Simulation summary

Formula & Space group & Case & Functional & Remark & Result & measured \\
\hline
Sn₆LaCa & P4/mmm & +2% (110) biaxial strain & DFT (PBEsol) & - & out-of-plane strain ε⊥ for the (110) orientation -1.183 % & - \\
TiCr₄CN₄ & P3m1 & - & SevenNet-l3i5 (machine-learned potential) & - & V/N 8.6 Å³ per atom & - \\
In3Al4P3As4 & R3m & -1.6% biaxial strain in the (0001) plane & DFT (PBEsol) & - & V/N 23.4 Å³ per atom & - \\
TiHfPb₂O₆ & Pmm2 & - & DFT (PBE) & doubtful: it includes the strain energy of another functional's geometry & E_f -2.37 eV/atom & - \\
Sn₂InCuP₄ & I4̄ & - & PET-MAD-S 1.6 (machine-learned potential) & - & shear modulus (VRH average) 32.87 GPa; modulus of elasticity (Hill average) 84.97 GPa; C11 94.58 GPa; C12 54.48 GPa; C13 55.26 GPa; C33 95.67 GPa & - \\
Pd₁₃Mn₄La₆ & Im3̄m & - & DFT (PBE) & - & E_f -0.61 eV/atom & - \\
h-boron nitride & P6₃/mmc & -3% axial strain in the [112̄0] direction & GW (G0W0 from PBEsol) & - & calculated bandgap energy 5.17 eV & unstrained BN (hexagonal, P63/mmc): band gap = 6.0 eV (direct) \\
Ti3CN2 & P-3m1 & +1% biaxial strain in the (0001) plane & CHGNet 0.3.0 (machine-learned potential) & - & lowest optical phonon frequency at Γ (imaginary shown as negative) 104.0 cm^-1 & - \\
V₂MnP₂O₁₀ & Fdd2 & - & PBE+U & - & a-axis length 11.44 Å; unit-cell parameter b 16.15 Å; length of lattice vector c 7.251 Å & - \\
Ti₂ZrN₃ & I4/mmm & +1% (001) biaxial strain & PET-MAD-S 1.6 (machine-learned potential) & - & lowest optical phonon frequency at Γ (imaginary shown as negative) 160.7 cm^-1 & - \\
ordered Sn₀.₂₅Si₀.₇₅O₂ & P2/m & +1.5% axial strain in the [001] direction & DFT-LDA & - & calculated bandgap energy 2.90 eV & - \\
antifluorite lithium telluride & - & - & B3LYP & - & calculated lowest direct bandgap 4.511 eV & - \\
BST50 & Amm2 & at p = 4 GPa & r2SCAN meta-GGA & - & calculated lowest direct bandgap 2.553 eV & BaSrTi2O6 (alloy, Pm-3m): smallest direct gap = 3.96 eV (film, optical transmittance) \\
PdTe2 & P-3m1 & at 4 GPa & DFT (PBEsol) & - & V/N 23.1 Å³ per atom & PdTe2 (P-3m1) at ambient pressure: volume = 23.90 Å³/atom (113 K, diffraction) \\
KTlAl2H8 & Cmmm & - & RPBE & doubtful & hole conductivity effective mass (directional harmonic mean) 0.711 m0 & - \\
Hf₂BaSrO₆ & P4/mmm & - & DFT-LDA & - & calculated bandgap energy 3.65 eV & - \\